{"compound": "CaAl2S4", "space_group": "I422", "system": "-1.6% [100] uniaxial strain", "method": "evGW0@r2SCAN", "calculated min. direct gap [eV]": 5.550, "experimental value": "CaAl2S4 (Fddd): optical gap = 4.83 eV (at 13 K, by optical absorption, on a single crystal)"}
{"compound": "wurtzite-derived Mg2PN3", "system": "+0.75% [001] uniaxial strain", "method": "DFT-PBEsol", "calculated min. direct gap [eV]": 4.342}
{"compound": "TeAsI", "space_group": "P21/m", "method": "GW (G₀W₀@r2SCAN)", "calculated min. direct gap [eV]": 1.440}
{"compound": "MgTiBr6", "space_group": "R-3", "method": "DFT-PBEsol", "calculated min. direct gap [eV]": 1.246}
{"compound": "Rb2TeSeS4", "space_group": "P1", "system": "-1.2% uniaxial strain along [001]", "method": "DFT-PBEsol", "calculated min. direct gap [eV]": 1.339}
{"compound": "Na4Ba2SrCaBi4", "space_group": "C2/m", "method": "DFT-r2SCAN", "calculated min. direct gap [eV]": 0.626}
{"compound": "Mg2LaTaO6", "space_group": "R-3", "method": "DD-RSH-CAM", "calculated min. direct gap [eV]": 7.162}
{"compound": "CdAl2O4", "space_group": "Imma", "system": "lattice fixed to that of CdFe2O4", "method": "HSE03", "calculated min. direct gap [eV]": 2.990, "G_H [GPa]": 71.12, "VRH Young's modulus [GPa]": 179.1, "Voigt-Reuss-Hill Poisson ratio ν_VRH": 0.259, "aggregate compressional wave velocity V_P [km/s]": 6.829, "transverse acoustic velocity v_T in polycrystalline form [km/s]": 3.895}